First-principles data

Crystal; Symmetry; System; observed; Theory; Calculated Eg^dir [eV]
alpha-PbF2; Pnma; (001) surface, 7.6 Å film; bulk PbF2 (Fm-3m): band gap 5.84 eV (298 K, reflectance); HSE06@PBE; 5.844
ordered Sb2S0.5Se0.5Te2; Cm, no. 8; -; -; PBE0@PBE; 0.910
InP; -; thin film exposing the (110) face, about 10 Å thick; -; HSE06@PBE; 1.819
stishovite (SiO2); P4_2/mnm, no. 136; (1 0 0) slab, 10.5 Å film; bulk SiO2 (P42/mnm): optical gap 8.75 eV (single crystal, 290 K, optical absorption threshold); HSE06@PBE; 6.548